{"formula": "AuPSn2O6", "sg": "#25", "xc": "PBE", "calculated direct band gap [eV]": 0.315}
{"formula": "wurtzite CdSe", "sg": "#186", "xc": "LAK", "calculated direct band gap [eV]": 1.262, "observed": "band gap 1.7 eV (hexagonal)"}
{"formula": "h-BN", "sg": "P63/mmc", "case": "+2% biaxial strain in the (0001) plane, other dimensions held", "xc": "GW (G₀W₀@LDA)", "calculated direct band gap [eV]": 4.717, "observed": "BN (hexagonal (layered), P63/mmc): smallest direct gap 6.42 eV (film, 300 K, photocurrent excitation spectroscopy)"}
{"formula": "InGaAl2N4", "sg": "P3m1", "xc": "PW91", "calculated direct band gap [eV]": 1.089}
{"formula": "Ca2ScNbO6", "sg": "#123", "case": "at 1.5 gigapascals", "xc": "PBE", "calculated direct band gap [eV]": 1.446}
{"formula": "double perovskite Sr2AlSbO6", "case": "at 15 gigapascals", "xc": "PBE+D4", "calculated direct band gap [eV]": 2.970}
{"formula": "BiSbTe3", "case": "sheet", "xc": "HSEsol", "calculated direct band gap [eV]": 1.398}
{"formula": "SiC", "sg": "#216", "case": "in the GeC lattice", "xc": "PBEsol", "calculated direct band gap [eV]": 4.302, "observed": "unstrained SiC (3C, F-43m): smallest direct gap 5.8 eV (X5v-X1c critical point transition, assigned with band calculation, reflectivity)"}
{"formula": "Zn4SeS3", "sg": "P-43m", "case": "at 5 GPa", "xc": "HSE06@PBE", "calculated direct band gap [eV]": 3.272}
{"formula": "GeSi9", "sg": "#8", "case": "at 3 gigapascals", "xc": "HSE06@PBE", "calculated direct band gap [eV]": 1.482}
{"formula": "GeSiS4", "sg": "#82", "xc": "GW (G₀W₀@PBE)", "calculated direct band gap [eV]": 3.998}
{"formula": "Pb2ZrTiO6", "sg": "#123", "xc": "HSE06", "calculated direct band gap [eV]": 3.314}
{"formula": "B1 CaS", "case": "-1.5% biaxial strain parallel to (001)", "xc": "PBE0", "calculated direct band gap [eV]": 4.981, "observed": "unstrained CaS (Fm-3m): smallest direct gap 5.34 eV"}
{"formula": "Al2NCl", "case": "2D slab, in-plane ε_xx = ε_yy = +0.75%", "xc": "PBE", "calculated direct band gap [eV]": 2.668}
{"formula": "Pt2S3Se", "sg": "P3m1", "case": "on the lattice of Zr2S3Se", "xc": "PBEsol", "calculated direct band gap [eV]": 0.936}
{"formula": "Rh2O3", "sg": "R-3c", "case": "-0.8% biaxial strain in the (0001) plane", "xc": "r2SCAN", "calculated direct band gap [eV]": 1.244, "observed": "unstrained Rh2O3 (III, Pbca): band gap 1.2 eV"}
{"formula": "Na2AgInF6", "sg": "Fm-3m", "xc": "HSE06@PBE", "calculated direct band gap [eV]": 2.730}
{"formula": "InGaSSe", "sg": "#187", "case": "-3% [0001] uniaxial strain, lateral dimensions fixed", "xc": "GW (G₀W₀@PBE)", "calculated direct band gap [eV]": 1.169}
{"formula": "LiBiPb2O6", "sg": "#123", "case": "in the LiBiHf2O6 lattice", "xc": "r2SCAN", "calculated direct band gap [eV]": 1.803}
{"formula": "ε-In2S3", "xc": "PBE", "calculated direct band gap [eV]": 0.741, "observed": "In2S3 (β, I41/amd): smallest direct gap 2.03 eV (300 K, optical)"}
{"formula": "CsK3Se6", "sg": "#8", "xc": "HSE06@PBE", "calculated direct band gap [eV]": 1.560}
{"formula": "WS2", "sg": "P63/mmc", "case": "-3% biaxial strain in the (0001) plane", "xc": "GFN1-xTB (tight binding)", "calculated direct band gap [eV]": 2.527, "observed": "unstrained WS2 (P63/mmc): smallest direct gap 2.0 eV (300 K, A exciton transition energy, exciton binding not added)"}
{"formula": "lithium niobite (LiNbO2)", "xc": "GW (G₀W₀@PBE)", "calculated direct band gap [eV]": 2.450}
{"formula": "Cd2SSe", "sg": "R3m", "xc": "HSE06@PBE", "calculated direct band gap [eV]": 1.403}
{"formula": "SnSiO4", "sg": "#3", "xc": "HSE06@PBE", "calculated direct band gap [eV]": 4.443}
{"formula": "RbLaS2", "sg": "R-3m", "case": "+1.2% biaxial strain in the (10-10) plane", "xc": "rev-vdW-DF2", "calculated direct band gap [eV]": 2.781}
{"formula": "AlB3N4", "sg": "#44", "xc": "revPBE+D3(BJ)", "calculated direct band gap [eV]": 2.863}
{"formula": "fluorite CaF2", "xc": "HSE06@PBE", "calculated direct band gap [eV]": 9.478, "observed": "smallest direct gap 12.1 eV (far-UV reflectance)"}
{"formula": "GaAlPAs", "sg": "#160", "xc": "HSE06@PBE", "calculated direct band gap [eV]": 2.007}
{"formula": "In2NI", "sg": "#187", "xc": "HSE06", "calculated direct band gap [eV]": 0.760}
{"formula": "HfSSe", "sg": "P3m1", "case": "+1.5% shear strain between [0001] and [1-100]", "xc": "rev-vdW-DF2", "calculated direct band gap [eV]": 1.613}
{"formula": "K2TaSbO6", "sg": "#123", "case": "+3% [110] uniaxial strain, lateral dimensions fixed", "xc": "r2SCAN", "calculated direct band gap [eV]": 1.581}